1. Cd3BeS4 in I-42m: r2SCAN+rVV10 elastic shear modulus 24 GPa, elastic modulus 64 GPa
2. Nb2Ni3Ga in P63/mmc, (20-21) surface: r2SCAN γ_surf 2.39 J m⁻²
3. K2PtS2 in Immm, temperature: 300: r2SCAN+rVV10 lattice thermal conductivity along the most conductive direction at 300 K (BTE, r2SCAN) 8.66 W/mK, isotropic average of the lattice thermal conductivity tensor at 300 K without isotopic disorder (phonon Boltzmann equation, r2SCAN meta-GGA) 4.36 W/mK, four-phonon (4ph) share of scattering among the phonons responsible for heat transport at 300 K from the Peierls–Boltzmann equation in r2SCAN 11.6 %, r2SCAN BTE mean free path Λ50 at 50% thermal conductivity accumulation at 300 K 18.6 nm, phononic thermal conductivity κph parallel to the crystallographic a axis at 300 K from the BTE at the r2SCAN level 8.66 W/mK, lattice contribution to the thermal conductivity along b at 300 K (Boltzmann transport, r2SCAN meta-GGA) 2.12 W/mK
4. La3MgN in Pm-3m, (210) surface: r2SCAN work function φ 2.61 eV
5. Co3Zn5 in P4/mmm: r2SCAN largest atom-resolved magnetic moment 1.72 Bohr magnetons, spontaneous magnetization 0.54 T, absolute spin polarisation at the Fermi level 5 %, energy advantage of parallel spin alignment over the best alternative arrangement 23 meV per magnetic atom
6. Sc5Si6 in Cmmm: r2SCAN+rVV10 theoretical density 3.36 g/cm3, decomposition energy (negative if stable) 27 meV/atom, cohesive energy (E_coh) 5.33 eV per atom, DOS at EF 0.369 per eV per atom
7. full-Heusler Co2FeAl: r2SCAN elastic shear modulus 121 GPa, elastic modulus 303 GPa
8. Zn3Ta2O8 in C2/c: DD-r2SCANH with spin-orbit coupling calculated energy band gap 6.47 eV; vs experiment: band gap 4.5 eV (powder, UV-Vis diffuse reflectance)
9. LiBS3 in P2_1/c: G0W0@r2SCAN, before the exciton calculated QP gap Eg (G₀W₀, no e–h interaction) 3.77 eV
10. (101) Si2(CN2)N2 surface in Pba2: r2SCAN+rVV10 (remark: may be polar) γ_surf 1.97 J m⁻²
11. Tb4CS2 in Cmmm: r2SCAN theoretical density 7.37 g/cm3, decomposition energy (negative if stable) 28 meV/atom, DOS at EF 0.48 per eV per atom
12. cadmium tetraphosphide in P2_1/c: an independent-particle absorption spectrum (r2SCAN, shifted to HSE06's gap) calculated absorption onset relative to the band gap 0.33 eV
13. Ba5SnI5 in C2/m, (001) surface: r2SCAN work function φ 2.41 eV
14. Ge2S3 in C2, temperature: 300, mass of: S, mass: 127.6: Boltzmann equation in r2SCAN+D4, with S's mass set to 127.6 share of κ_lat due to interband phonon tunnelling at 300 K (r2SCAN, Boltzmann equation, mass substitution on one element) 5.00 %, r2SCAN BTE 4ph share of heat-carrying phonon scattering at T = 300 K with mass substitution on one element 22.0 %, phonon mean free path at 50% cumulative lattice thermal conductivity at 300 K (BTE, r2SCAN, one element's mass changed) 46.6 nm, BTE-calculated LTC along the a axis at 300 K using r2SCAN with one element assigned a different mass 1.45 W/mK, r2SCAN lattice thermal conductivity κ_lat in the b direction at 300 K from the Boltzmann transport equation with one element's mass altered 1.69 W/mK, phonon thermal conductivity in the c direction at 300 K from the BTE with r2SCAN force constants and one element assigned a different mass 0.67 W/mK
15. CaGeSe2 in Pm: HSE06 calculated smallest direct gap 1.14 eV
16. Hf3O3N2 in Cmcm: r2SCAN electronic contribution to the dielectric constant from r2SCAN 5.01